DFT results

At the AM05 level, AlInGa2Sb4 (P-4m2, tetragonal) (-1.5% (100) biaxial strain) shows a computed minimum direct band gap of 0.151 eV.

According to PBEsol0, zinc-blende GaP (F-43m) has a computed minimum direct band gap of 3.362 eV. As measured, it has a smallest direct gap of 2.8 eV (zincblende, 0 K).

According to GGA-PBEsol, GaAl4P2Sb3 (R3m, rhombohedral) (-1.5% (10-10) biaxial strain) (remark: doubtful: the gap is so narrow that the bands may be crossed or inverted) has a computed minimum direct band gap of 0.131 eV.

At the GGA-PBEsol level, ordered Au2S0.5Se0.5 (Amm2, orthorhombic) (remark: doubtful: the gap is so narrow that the bands may be crossed or inverted) shows a computed minimum direct band gap of 0.080 eV.

At the LDA (VWN) level, CuScF4 (R-3m, rhombohedral) shows a computed minimum direct band gap of 0.782 eV.

According to HSE, GeSi2O6 (C2, monoclinic) (under uniaxial strain of +1.2% in the [100] direction) has a computed minimum direct band gap of 6.664 eV.

At the GGA-PBE level, Lu2ZrN2S2 (P-6m2, hexagonal) (constrained to the Y2ZrN2S2 lattice) shows a computed minimum direct band gap of 1.254 eV.

At the RPBE level, cinnabar-phase cadmium(II) telluride (+3% (10-10) biaxial strain) (remark: doubtful: the gap is so narrow that the bands may be crossed or inverted) shows a computed minimum direct band gap of 0.230 eV. Measurements on unstrained CdTe (F-43m) find a band gap of 1.51 eV (single crystal, 300 K, optical absorption).

At the r²SCAN level, Cd2Zn2S3Se (R3m, rhombohedral) (under uniaxial strain of +3% in the [0001] direction) shows a computed minimum direct band gap of 0.761 eV.

According to HSE06@PBE, LaYAl2O6 (R32, rhombohedral) (+1.6% (0001) biaxial strain) has a computed minimum direct band gap of 6.776 eV.

According to HSE06@PBE, ordered Ba0.25Ca0.75O (C2/m, monoclinic) has a computed minimum direct band gap of 4.817 eV.

According to GW (G₀W₀@PBE), zinc metasilicate (R32, rhombohedral) has a computed minimum direct band gap of 5.606 eV.

At the GGA-PBEsol level, cobalt triantimonide (Im-3, cubic) shows a computed minimum direct band gap of 0.209 eV. In experiments on CoSb3 (Im-3), the band gap is 0.03 eV (skutterudite, ultraviolet photoemission spectroscopy).

According to HSE, K2AgAlCl6 (Fm-3m) (+1.6% biaxial strain in the (001) plane) has a computed minimum direct band gap of 3.592 eV.

At the HSE level, Cd3ZnSeTe3 (R3m) (at 1.5 GPa) shows a computed minimum direct band gap of 1.294 eV.

According to HSE06@PBE, Sr2ZrHfO6 (P4mm, tetragonal) has a computed minimum direct band gap of 5.727 eV.

At the PBE0@PBE level, Pb2ZrSnO6 (R3m, rhombohedral) (+1.6% (0001) biaxial strain) (remark: doubtful: the step to a band edge, which was taken from another method's bands, may not hold here) shows a computed minimum direct band gap of 5.196 eV.

According to PBE0, Tl3BiF6 (Fm-3m, cubic) (external pressure of 0.5 GPa) has a computed minimum direct band gap of 4.331 eV.

According to PBE+D4, InAl2P3 (P3m1, trigonal) has a computed minimum direct band gap of 1.787 eV.

At the GGA-PBEsol level, ordered AlP0.5As0.5 (Cm, monoclinic) shows a computed minimum direct band gap of 1.445 eV.

According to HSE, Sr2ZrTiO6 (P4/mmm, tetragonal) has a computed minimum direct band gap of 3.664 eV.

At the LDA level, GeSiN2O (P21) (-1.5% biaxial strain in the (010) plane) shows a computed minimum direct band gap of 4.013 eV.

According to GGA-PBE, Tl2PbSnI6 (P4/mmm, tetragonal) has a computed minimum direct band gap of 0.772 eV.

According to HSE06@PBE, InAlPAs (R3m, rhombohedral) (+3% (0001) biaxial strain) has a computed minimum direct band gap of 1.397 eV.